DFT results

Compound & Symmetry & Theory & Calculated E$_{gap}$ [eV] & measured \\
\hline
NaBiS$_2$ & C2/c & G0W0 with spin-orbit coupling & 0.7 & NaBiS2 (alloy, Fm-3m): band gap 1.4 eV (nanostructure, optical absorption) \\
TlBaO$_2$Br & C2/m & r2SCAN meta-GGA & 2.0 & - \\
LiBePO$_4$ & I$\bar{4}$ & DD-r2SCANH & 11.3 & - \\
Cs2IrF6 & P-3m1 & HSE06 hybrid DFT & 2.2 & - \\
UB & Cmcm & DFT (PBE) & 0.0 & - \\
Cu$_3$PSeS$_3$ & Pmn2$_1$ & DD-r2SCANH with spin-orbit coupling & 2.1 & band gap 2.06 eV (photoelectrochemical analysis) \\
RbFeF4 & Pbcm & r2SCAN+rVV10 & 2.4 & - \\
RbI & P6$_3$/mmc & rev-vdW-DF2 & 3.4 & RbI (rocksalt, Fm-3m): band gap 6.1 eV \\
NaGa$_2$PTe$_2$ & Amm2 & HSEsol & 0.7 & - \\
sulvanite-type Cu$_3$TaSe$_4$ & - & DD-r2SCANH with spin-orbit coupling & 2.7 & band gap 2.43 eV (powder, optical absorption) \\
NOBr & Pnma & HSE06 hybrid DFT & 2.7 & - \\
Mg$_2$ZnBeSe$_4$ & I$\bar{4}$ & DD-r2SCANH with spin-orbit coupling & 4.1 & - \\
SrBeF4 & I41/amd & r2SCAN0 & 11.2 & - \\
Ba2Zn(BO3)2 & R-3m & DD-r2SCANH with spin-orbit coupling & 7.3 & - \\
ordered ZnSe$_{0.8}$S$_{0.2}$ & R3m & HSE06 hybrid DFT & 2.5 & ZnSe0.8S0.2 (P63mc): band gap 2.84 eV (nanostructure, UV-vis absorption edge) \\
ordered Ba$_{0.2}$Sr$_{0.8}$O & C2/m & HSEsol & 4.3 & - \\